{"compound": "H2NiO2", "space_group": "P-3m1", "method": "LDA", "largest local spin magnetic moment μ_spin [μ_B]": 1.573, "experimental value": "ordered moment = 2 μB (beta, brucite type, powder, for Ni, neutron diffraction)"}
{"compound": "ordered KCl0.75Br0.25", "space_group": "R-3m", "system": "neutral bromine-site vacancy (V_Br), 32-atom supercell under +1% (0001) biaxial strain ({111} of the parent cubic lattice)", "method": "PBE", "largest local spin magnetic moment μ_spin [μ_B]": 0.179}
{"compound": "Cl2 Co1", "system": "2D form", "method": "LDA (VWN)", "largest local spin magnetic moment μ_spin [μ_B]": 2.449}
{"compound": "K2NiO2", "space_group": "I4/mmm", "method": "HSE06", "largest local spin magnetic moment μ_spin [μ_B]": 1.416}
{"compound": "Li1 O5 V2", "space_group": "Pnma", "method": "PBEsol", "largest local spin magnetic moment μ_spin [μ_B]": 0.802}
{"compound": "perovskite KNiF3", "space_group": "Pm-3m", "method": "r2SCAN+rVV10", "largest local spin magnetic moment μ_spin [μ_B]": 1.801, "experimental value": "ordered moment = 2.2 μB (cubic, for Ni, 4.2 K)"}
{"compound": "ordered Li3Sb0.5As0.5", "space_group": "R-3m", "system": "neutral arsenic-site vacancy (V_As), 32 atoms per supercell", "method": "r2SCAN", "largest local spin magnetic moment μ_spin [μ_B]": 0.021}
{"compound": "poitevinite (H2CuSO5)", "method": "PBE+U+D3(BJ)", "remark": "doubtful", "largest local spin magnetic moment μ_spin [μ_B]": 0.747}